Calculated properties

Compound	Space group	System	Theory	Remark	Result	lab value
GeSiO₄	P3₁21, #152	-	r2SCAN	-	static dielectric constant κ 5.2	-
TiNb4Mo3	Im-3m	-	r2SCAN	-	mass density 8.73 g/cm3; energy relative to the most stable decomposition products 37 meV per atom; E_coh 5.98 eV per atom; N(EF) 1.15 per eV per atom	-
Zn2InGaO5	P63/mmc	-	DD-r2SCANH with spin-orbit coupling	-	calculated VBM–CBM gap 4.03 eV	band gap = 3.23 eV (powder, optical gap)
Mg4Ag5Cd	P4/mmm	-	RPBE	-	H adsorption energy (RPBE) 0.239 eV; RPBE Ead(CO) -0.10 eV; H adsorption energy minus CO adsorption energy (RPBE) 0.34 eV	-
K₃NbTe₄	Pnma, #62	-	r2SCAN+rVV10	-	E_f -0.96 eV per atom	-
MgPd₁₄Pt	P4/mmm, #123	-	r2SCAN	-	total magnetic moment per atom 0.30 μ_B/atom	-
Y₇Al₂₄WO₄₈	C2, #5	-	HSE06	-	calculated VBM–CBM gap 3.35 eV	-
Pb₈Ti₇SnO₂₄	Pm3̄m, #221	-	HSE06	-	E_f -2.21 eV per atom	-
anti-Ruddlesden-Popper Ca₄P₂O	-	-	r2SCAN+rVV10	-	calculated VBM–CBM gap 1.58 eV	-
(010)-oriented Bi₂S₃ surface	Pnma, #62	atoms: as cut	r2SCAN+rVV10	-	ionisation energy I at the semilocal level 5.51 eV; semi-local DFT electron affinity (EA) 4.01 eV	-
Y₅Si₃N₉	Cmce, #64	-	r2SCAN	-	calculated VBM–CBM gap 2.35 eV	-
(011̄5)-oriented Al₂Ti₅N₃ surface	R3̄m, #166	-	r2SCAN	-	specific surface energy 1.98 J m-2	-
HoPd₅Si	P4/mmm, #123	-	r2SCAN	-	mass density 10.63 g/cm3; energy relative to the most stable decomposition products -15 meV per atom; N(EF) 0.14 per eV per atom	-
Na₃GdI₆	P2₁/c, #14	-	an estimate of Ce³⁺'s light (PBEsol ΔSCF and a learned potential's force constants, scaled to measurement)	-	est. Ce(III) 5d-to-4f transition energy in emission 3.18 eV	-
B1 TlCl	-	-	r2SCAN+rVV10	-	mean atomic volume 32.2 Å³/atom	TlCl (Pm-3m): volume = 29.68 Å³/atom (diffraction)
Ca₂(O₂)F₂	Cmce, #64	-	HSE06	-	calculated smallest direct band-gap energy Eg,dir 5.72 eV	-
Ag₂GeTeS₂	Cmc2₁, #36	-	HSE06	-	calculated smallest direct band-gap energy Eg,dir 1.43 eV	-
Ir₃Si₂	P3̄m1, #164	isolated Sn solute atom	r2SCAN	-	enthalpy of solution of Sn 1.03 eV; enthalpy of dissolution per Sn atom at saturation 1.53 eV; volume change per Sn solute atom 10.2 Å³	-
V₃AsTe₃	P6₃/m, #176	-	r2SCAN	-	E_f -0.56 eV per atom	-
(303̄1)-oriented Nb₃Al surface	P6₃/mmc, #194	-	r2SCAN	-	work function 4.50 eV	-
(001)-oriented VFeAs₂ surface	Pbcn, #60	-	r2SCAN	on (001), O next to V, H to As	Ea(H₂O(g) dissociative adsorption, r2SCAN) 0.31 eV; r2SCAN E_act for H₂O_ads dissociation 0.78 eV; transition-state (TS) energy for H₂O splitting at the r2SCAN level 0.31 eV	-
Ti₃Cu₄Al₂	P6₃/mcm, #193	-	r2SCAN	-	largest atomic magnetic moment 1.02 μ_B; Js 0.39 T; magnitude of the spin polarisation of the Fermi-level density of states 9 %; energy gain of the FM state over the most stable alternative spin configuration 26 meV per magnetic atom	-
Tm2(CN2)3	R-3c	-	r2SCAN+rVV10	-	mass density 4.54 g/cm3; energy relative to the most stable decomposition products 17 meV per atom	-
Nb2Ni5	Ibam	-	r2SCAN	-	E_f -0.20 eV per atom	-